First-principles data

BaMn<sub>2</sub>P<sub>2</sub> (I4/mmm, #139) was studied in r²SCAN (remark: in its own antiferromagnetic order), where its magnetization M equals 0.00 Bohr magnetons per atom. Within r2SCAN0, Hf2SnC MAX phase (P63/mmc) is found to have an isotropic shear modulus of 91.4 GPa, an E<sub>iso</sub> of 229 GPa, a ν<sub>iso</sub> of 0.252, a second-order elastic constant C<sub>11</sub> of 253 GPa, a second-order elastic constant C<sub>12</sub> of 79.9 GPa and a second-order elastic constant C<sub>13</sub> of 113 GPa. In the lab, it shows a Young's modulus of 237 GPa.